Computed values

24R-carborundum was studied in GFN1-xTB (tight binding), where its hole mass (harmonic mean over directions) equals 0.912 m_e. Experiment gives SiC (4H, P63mc) a hole mass of 1 m_e (300 K).
InGaO$_3$ (space group R3c) was studied in HSE06@PBE, where its computed band gap equals 3.3 eV. Experiment gives InGaO3 (β-Ga2O3 type, C2/m) a band gap of 3.3 eV (approximate).
Within DFT (PBE), a 2D sheet of TaSnS$_3$Se is found to have a density of states within about 0.2 eV of the Fermi level of 0.376 states/eV per atom.
Within DFT-LDA, OsRh$_3$B$_8$ (space group Amm2) (-2.4% biaxial strain in the (001) plane, other dimensions held) is found to have a mean distance to the nearest neighbour of 1.867 Å, a shortest distance from Os to its first shell of neighbours of 2.121 Å and a longest distance from Os to its first shell of neighbours of 2.213 Å.
Nb$_2$AlCN$_2$ (space group I4mm) was studied in MS2 (remark: doubtful: it includes the strain energy of another functional's geometry), where its energy of formation equals -0.9 eV per atom.
A 2D sheet of AlGaCuS$_4$ was studied in DFT (PBE), where its density of states within about 0.2 eV of the Fermi level equals 0.342 states/eV per atom.
KBiZr$_2$Se$_6$ (space group P4/mmm) was studied in DFT-LDA (remark: doubtful), where its density of states within about 0.2 eV of the Fermi level equals 0.179 states/eV per atom.
Within DFT (PBEsol), rhombohedral bismuth iron oxide (at 2.5 GPa) (remark: without LO-TO splitting) is found to have a top optical phonon of 575 cm⁻¹. Measurements on BiFeO3 (rhombohedral R3c) at ambient pressure find a highest zone-centre phonon of 525 cm⁻¹ (bulk sample, E mode, Raman spectroscopy).
Within HSE06@PBE, BaSrZr$_2$O$_6$ (space group Cmmm) is found to have a computed smallest direct gap of 5.272 eV.
Within r2SCAN meta-GGA, La$_3$AgSiS$_7$ (space group P6$_3$) is found to have an energy of formation of -1.9 eV per atom.
stannite Cu2ZnGeS4 (space group I-42m) was studied in PET-MAD-S 1.6 (machine-learned potential), where its elastic constant C44 equals 46.56 GPa.
ordered In$_{0.5}$Ga$_{0.5}$Sb (space group P3m1) was studied in DFT (PBE) (remark: doubtful), where its elastic constant C44 equals 18.30 GPa, its Poisson's ratio (Hill average) equals 0.261, its Vickers hardness (empirical estimate) equals 3.386 GPa, its longitudinal speed of sound in a polycrystal equals 3.604 km/s, its transverse speed of sound in a polycrystal equals 2.049 km/s and its elastic Debye temperature equals 210.8 K.
Within CHGNet 0.3.0+D3(BJ) (machine-learned potential), rhombohedral LaAlO3 (space group R-3c) is found to have a volume of 11 Å³ per atom. In experiments on LaAlO3 (R-3c), the volume is 10.85 Å³/atom (diffraction).
Within DFT (PBE), Pb$_2$ZrSnO$_6$ (space group P4/mmm) is found to have an energy of formation of -1.9 eV per atom.
Within MACE-MPA-0 (machine-learned potential), yttrium monoaluminate (space group Imma) is found to have a volume of 10 Å³ per atom. Measurements on YAlO3 (P63/mmc) find a volume of 12.34 Å³/atom (diffraction).
Within MS2, CsCl-type LaAg (space group Pm$\bar{3}$m) (remark: doubtful: it includes the strain energy of another functional's geometry) is found to have an energy of formation of -0.2 eV per atom.
TiPdSi$_2$ (space group Pmc2$_1$) was studied in r2SCAN meta-GGA, where its energy of formation equals -0.5 eV per atom.
rock-salt TiN (space group Fm-3m) was studied in r2SCAN meta-GGA, where its volume equals 10 Å³ per atom. When it is measured, the volume is 9.51 Å³/atom (diffraction).
vacancy-ordered double perovskite Rb2SnBr6 (space group Fm-3m) (+1% biaxial strain in the (110) plane) was studied in DFT (PBE), where its volume equals 37 Å³ per atom.
Within rev-vdW-DF2, a sheet of ZrSnS4 is found to have an electron affinity of 6.6 eV.
Cd3Mg3SSe5 (space group P3m1) was studied in SevenNet-l3i5+D3(BJ) (machine-learned potential), where its energy of formation equals -0.9 eV per atom.
NiFe (space group Pm$\bar{3}$m) (at 2.5 GPa) was studied in revPBE, where its density of states within about 0.2 eV of the Fermi level equals 1.560 states/eV per atom, its spin polarisation near the Fermi level equals -81.12 % and its largest spin moment on one atom equals 2.824 μB. Experimentally, Fe0.5Ni0.5 (alloy, Fm-3m) at ambient pressure has an ordered moment of 2.54 μB (single crystal, for Fe, 300 K, disordered, neutron scattering).
Within SevenNet-0+D3(BJ) (machine-learned potential), CuInGeSe$_4$ (space group I$\bar{4}$) (-1% biaxial strain in the (001) plane) is found to have an energy relative to the unstrained cell of 0.484 meV/atom and a mean in-plane stress, positive in tension of -0.301 GPa.
Within DFT-LDA, gamma-gallium monoselenide (space group R3m) is found to have a shear modulus (Hill average) of 19.20 GPa and a Young's modulus (Hill average) of 47.86 GPa.
Within DFT (PBE), a 2D sheet of ordered InSe$_{0.5}$S$_{0.5}$ is found to have a lattice constant a of 3.988 Å, a lattice constant b of 20.70 Å, a mean distance to the nearest neighbour of 2.590 Å, a height between the outermost atoms of 5.501 Å, a shortest distance from Se to its first shell of neighbours of 2.659 Å and a longest distance from Se to its first shell of neighbours of 2.676 Å.
Within HSE06@PBE, PbHfO$_2$S (space group Pmm2) (at 12 GPa) is found to have a computed smallest direct gap of 1.750 eV.
Within EAM (force field), L12 Ni3Pd (space group Pm-3m) is found to have a shear modulus (Hill average) of 62.60 GPa, a Young's modulus (Hill average) of 165.8 GPa, an elastic constant C11 of 204.1 GPa, an elastic constant C12 of 133.6 GPa, an elastic constant C44 of 91.95 GPa and a Poisson's ratio (Hill average) of 0.324.
copper cobaltite (space group Fd$\bar{3}$m) (+1.6% biaxial strain in the (001) plane) was studied in PBE+U (remark: doubtful: the cells may be in different spin or electronic states, so their differences needn't come from the stated change), where its density of states within about 0.4 eV of the Fermi level equals 0.312 states/eV per atom, its spin polarisation near the Fermi level equals 35.09 % and its largest spin moment on one atom equals 3.024 μB.
Within DFT-LDA, spinel Mg$_2$VO$_4$ (+1.2% shear strain between [001] and [110]) is found to have a mean distance to the nearest neighbour of 1.871 Å, a shortest distance from V to its first shell of neighbours of 1.798 Å and a longest distance from V to its first shell of neighbours of 1.802 Å.
Within r2SCAN meta-GGA, ordered Mo$_{0.5}$W$_{0.5}$Co$_2$ (space group P$\bar{6}$m2) is found to have a density of 12.20 g/cm³, a mean distance to the nearest neighbour of 2.430 Å, a lattice constant a of 4.630 Å, a lattice constant c of 7.560 Å and a mean distance from the Mo site to its 16 nearest neighbours of 2.743 Å.
Ge$_2$Si (space group C2/m) was studied in GFN1-xTB (tight binding), where its bulk modulus equals 74 GPa.
AgCuIn (space group I4mm) was studied in DFT (PBEsol), where its energy of formation equals 0.0 eV per atom.